{"formula": "zinc-blende InP", "sg": "F-43m, no. 216", "case": "at 2 GPa", "expt.": "InP (F-43m) at ambient pressure: volume 25.41 Å³/atom (diffraction)", "xc": "SCAN", "mean atomic volume [A^3/atom]": 25}